DFT results

In the lab, unstrained CuAlO2 (delafossite, R-3m) shows a thermal conductivity of 3.5 W/(m K) (298 K, bulk material). 3R-copper aluminum oxide (-3% isotropic strain within the (0001) plane) was studied in DFT-PBEsol (remark: doubtful), where its phonon thermal conductivity along the c-axis at room temperature equals 90.16 W m-1 K-1.
Measurements on unstrained ZnTe (F-43m) find a thermal conductivity of 18 W/(m K) (300 K). wurtzite zinc telluride (-1.2% isotropic strain within the (0001) plane) was studied in DFT-PBEsol (remark: doubtful), where its phonon thermal conductivity along the c-axis at room temperature equals 17.79 W m-1 K-1.
In the lab, unstrained BaTiO3 (P4mm) shows a thermal conductivity of 2.6 W/(m K) (single crystal, along c, 295 K, frequency-domain thermoreflectance). rhombohedral BaTiO3 (R3m) (+3% uniaxial strain along [0001]) was studied in DFT-PBEsol (remark: doubtful), where its phonon thermal conductivity along the c-axis at room temperature equals 4.922 W m-1 K-1.